Crystal, Space group, System, Functional, V/N [Å3/atom], measured
Cs₅FeO₃I, #38, -, GGA-PBE, 38, -
BaAg₂As₂, #139, -, r2SCAN+rVV10, 23, "volume 23.02 Å³/atom (295 K, diffraction)"
HoPt₄, #87, -, r²SCAN, 17, -
Pb₄HgS₅, #1, -, r2SCAN+rVV10, 26, -
ThPb, #194, -, r²SCAN, 35, ThPb (I41/amd): volume 29.15 Å³/atom (diffraction)
Fe₁₃Pt₃, #221, -, r²SCAN, 13, -
KSnP, P63mc, -, GGA-PBE, 31, -
LuOs₃B₂, #74, spin-restricted, GGA-PBE, 13, LuOs3B2 (P6/mmm): volume 13.16 Å³/atom (diffraction)
PtTl₂, #140, -, GGA-PBE, 23, volume 21.58 Å³/atom (diffraction)
Hf₅MoSi₄, #83, -, r²SCAN, 17, -
AgBiTe₂, #166, -, r2SCAN+D4, 29, AgBiTe2 (P-3m1): volume 29.89 Å³/atom (diffraction)
Fe4SiO5(PO4)F, C2, -, r2SCAN+U, 12, -
skutterudite FeSb₃, -, -, r²SCAN, 24, -
LuOBr, R-3m, -, r²SCAN, 21, "LuOBr (P4/nmm): volume 19.73 Å³/atom (293 K, diffraction)"
Mg2InO2(BO3), P2/m, -, r²SCAN, 10, -
BaCuSi₂O₆, #123, -, r²SCAN, 14, "BaCuSi2O6 (I41/acd): volume 14.07 Å³/atom (293 K, diffraction)"
Ba₅Mo₂Tc₂O₁₅, #164, -, r2SCAN+U, 14, -
MnCr2O6, P42/mnm, -, r2SCAN+rVV10, 9, -
Na₂ZnSn₂S₆, #43, -, r2SCAN+rVV10, 25, "volume 25.28 Å³/atom (293 K, diffraction)"
K₂NaGaAs₂, #72, -, r2SCAN+rVV10, 27, volume 27.31 Å³/atom (diffraction)
CaPdF₄, #140, -, r2SCAN+rVV10, 13, -
Cs₂TaBr₄F₂, #12, -, r2SCAN+rVV10, 32, -
FeNbO₄, #109, -, r²SCAN, 11, FeNbO4 (P2/c): volume 10.82 Å³/atom (diffraction)
YFe₂Ge₃, #65, -, r²SCAN, 16, -
beta-TiCl₃, -, -, HSE06+D3, 24, volume 24.77 Å³/atom (diffraction)
Y₄Au₅Sb₃, #38, -, GGA-PBE, 26, -
Ti₂GeC MAX phase, -, -, r²SCAN, 13, -
Li₂CrF₄, #12, -, r2SCAN+U, 11, -
ordered CoI₀.₅Cl₁.₅, #5, -, r2SCAN+U+rVV10, 28, -
Ti₂SbN, #194, -, r²SCAN, 14, -
NaCl-type CuCl, -, -, r2SCAN+rVV10, 16, CuCl (P63mc): volume 21.25 Å³/atom (diffraction)
TaNi2P, Pnma, -, r²SCAN, 12, -